First-principles data

* PtBiSb (R3, rhombohedral): PET-MAD-S 1.6 (machine-learned potential) cell volume per atom 24 Å3/atom
* Hf2ZrNbO8 (Amm2, orthorhombic): DFT (PBEsol) cell volume per atom 11 Å3/atom
* WReSe4 (P-6m2, hexagonal), at 2 GPa: PBE+D3(BJ) cell volume per atom 19 Å3/atom
* Ni3N (P6322): DFT (PBEsol) cell volume per atom 10 Å3/atom
* Sn2GeSi (Pm, monoclinic): DFT (PBE) cell volume per atom 29 Å3/atom
* fcc Au: DFT (PBEsol) cell volume per atom 17 Å3/atom; vs measured: volume = 16.96 Å³/atom (diffraction)
* hcp Cu (P6_3/mmc, hexagonal): r2SCAN meta-GGA cell volume per atom 12 Å3/atom; vs measured: Cu (Fm-3m): volume = 11.79 Å³/atom (293 K, diffraction)
* Pd2SiGe (P2_1, monoclinic), uniaxially strained by -2% along [010]: PET-MAD-S 1.6 (machine-learned potential) cell volume per atom 15 Å3/atom
* NbPtSe4 (P2/m, monoclinic): PBE+D3(BJ) cell volume per atom 21 Å3/atom
* ScLuAl2O6 (P-3m1, trigonal), at 5 GPa: MACE-MPA-0+D3(BJ) (machine-learned potential) cell volume per atom 11 Å3/atom
* PtNi3Ge4 (Cmmm, orthorhombic): DFT (PBEsol) cell volume per atom 13 Å3/atom
* TaVO5 (Cmmm, orthorhombic), at 4.5 GPa: r2SCAN meta-GGA cell volume per atom 17 Å3/atom; vs measured: TaVO5 (Pnma) at ambient pressure: volume = 16.19 Å³/atom (diffraction)